DFT results

When a (110)-oriented AlSb surface (space group F-43m) (slab thickness = 8.8 Å) is calculated with RPBE, the calculated band gap is 0.86 eV. When bulk AlSb (sphalerite, F-43m) is measured, the band gap is 1.6 eV (298 K).
When Pt<sub>10</sub>Tl<sub>2</sub>AsP (space group Pmmm) is calculated with LAK, the calculated band gap is 0.00 eV.
We ran DFT-PBEsol on NiFe (space group R-3m) and found that its calculated band gap is 0.00 eV.
We ran PBE0@PBE on a sheet of WSSe (space group P-3m1) (4 layers) and found that its calculated band gap is 2.09 eV. As measured, WSSe (P3m1) has an optical gap of 1.9 eV (film, 1 layer, 0 K, photoluminescence).
When the (010) surface of In2AlPAs2 (space group Cm) (4.2 Å film) is calculated with DFT (LDA), the calculated band gap is 1.77 eV.
When the (010) surface of Nb2AsP (space group Imm2) (3.4 Å film) is calculated with DFT-PBEsol (remark: doubtful: the gap is so narrow that the bands may be crossed or inverted), the calculated band gap is 0.06 eV.
When a (11-20)-oriented InGaP<sub>2</sub> surface (space group P3m1) (slab thickness = 6.1 Å) is calculated with DFT-PBE, the calculated band gap is 1.12 eV. Measurements on InGaP2 (phase not stated) find a band gap of 1.83 eV (p-type).
We ran PBE0@PBE on Sn<sub>3</sub>GeO<sub>8</sub> (space group I-42m) and found that its calculated band gap is 3.25 eV.